When the (001) face of TiGeSi in C2/c (4.4 Å thin film) is calculated with LDA, the surface energy per unit area is 1.90 J m-2.
We ran RPBE on the (001) face of MnP-type NiSi (11.0 Å thin film) (remark: doubtful: it includes the strain energy of another functional's geometry) and found that its surface energy per unit area is 1.67 J m-2.
When the (11-20) face of Ni3CuSn2 in P-6m2 (6.5 Å thin film) is calculated with GGA-PBE, the mean distance to the closest neighbouring atom is 2.563 Å, the distance between the top and bottom atomic planes of the slab is 5.398 Å and the shortest interatomic distance is 2.499 Å.
When the (010) face of ZrP2 in Pnma (7.0 Å thin film) is calculated with GGA-PBEsol, the surface energy per unit area is 1.66 J m-2.
We ran LDA on ordered In0.5Ga0.5S0.5Se0.5 in R3m and found that its me* is 0.09 m_0.
When S substituting for Cl in Pb2F2ClBr in P4mm (1 in 4) is calculated with GGA-PBE, the unit-cell edge length a is 4.161 Å, the c lattice constant is 7.794 Å, the mean distance between the dopant and its 8 nearest neighbours is 3.136 Å and the relative change in mean atomic volume is 0.208 %.
We ran HSE06+D3(BJ) on CdGeP2 chalcopyrite and found that its theoretical E_gap is 1.78 eV. As measured, it has a band gap of 1.8 eV.
We ran PET-OMat-S (machine-learned potential) on the (001) surface of In in Im-3m (7.4 Å film) and found that its surface energy per unit area is 0.36 J m-2. When In (I4/mmm) is measured, the mean surface energy is 0.63 J/m² (generally measured just below the melting point).
We ran r2SCAN0 on a Zn substitutional on Ga (site 1 of 2) in ordered In0.5Ga0.5Se in P3m1 (site fraction 1/8) and found that its theoretical widest band gap in the vicinity of the Fermi level is 1.058 eV and its theoretical energy gap between occupied and unoccupied states is 0.000 eV.
We ran GGA-PBE on the (100) face of LaSi2NbO8 in I-4m2 (10.4 Å thin film) and found that its theoretical E_gap is 2.37 eV.
We ran PBE+D3(BJ) on Cs2Pb2I5Br in I4/mmm and found that its me* is 0.17 m_0.
When the (110) face of CrCoCu in Imm2 (10.1 Å thin film) is calculated with GGA-PBEsol (remark: doubtful), the density of states N(E) averaged over approximately EF ± 0.2 eV is 1.021 states/eV per atom.
We ran LDA on the (11-20) face of ordered KPbP0.5Sb0.5 in P3m1 (8.9 Å thin film) and found that its ionization potential is 3.83 eV.
We ran LDA on a neutral Mn-on-Ni antisite in MnNiTi2O6 in R3 (40-atom cell) and found that its net spin magnetization integrated over the cell is 9 μB and its largest local spin magnetic moment μ_spin is 4.144 μB.
When neutral Sb on the Ga site (next to 4 As) in ordered Ga0.75Al0.25As0.75Sb0.25 in Pm (supercell of 32 atoms) is calculated with GGA-PBEsol, the theoretical energy gap between occupied and unoccupied states is 0.000 eV.
We ran GFN1-xTB (tight binding) on ordered Ge0.25Si0.75C in P3m1 and found that its atomic volume is 11.7 Å³ per atom.